{"formula": "Cr6Ga2Al3", "sg": "P63mc", "xc": "DFT (PBE)", "volume per atom [Å³ per atom]": 14.2}
{"formula": "LaAgOS", "sg": "I-4m2", "xc": "PET-MAD-S 1.6 (machine-learned potential)", "volume per atom [Å³ per atom]": 20.3, "expt.": "LaAgOS (P4/nmm): volume 18.53 Å³/atom (diffraction)"}
{"formula": "K2MgFeF6", "sg": "C2/m", "xc": "DFT (PBE)", "volume per atom [Å³ per atom]": 14.1}
{"formula": "Hf3ZrO8", "sg": "Cmmm", "case": "at 15 GPa", "xc": "DFT (PBEsol)", "volume per atom [Å³ per atom]": 10.1}
{"formula": "MoSiC2", "sg": "P3m1", "xc": "DFT (PBEsol)", "volume per atom [Å³ per atom]": 11.4}
{"formula": "Ta3W4Ag", "sg": "Pm", "case": "at 5 GPa", "xc": "EAM (force field)", "volume per atom [Å³ per atom]": 16.6}
{"formula": "GeSnSi4N8", "sg": "P1", "case": "+2.4% uniaxial strain along [100]", "xc": "GFN1-xTB (tight binding)", "volume per atom [Å³ per atom]": 11.2}
{"formula": "Mg3CuO4", "sg": "Pm-3m", "xc": "LAK", "volume per atom [Å³ per atom]": 9.4}